In the lab, MgGeO3 (C2/c) shows a volume of 10.88 Å³/atom (293 K, diffraction).
Task: estimate the MACE-MPA-0+D3(BJ) (machine-learned potential) result for magnesium metagermanate (MgGeO<sub>3</sub>) in P4mm.
Answer: cell volume per atom 11.2 Å3/atom

Task: estimate the GGA-PBE result for GeSc<sub>2</sub>S<sub>4</sub> in I-4m2.
Answer: density 3.312 g/cc, nearest-neighbor distance averaged over all atoms 2.560 angstrom, unit-cell parameter a 5.266 angstrom, c 10.51 angstrom and ⟨d<sub>NN</sub>⟩ (Sc site, 6-fold coordination) 2.605 angstrom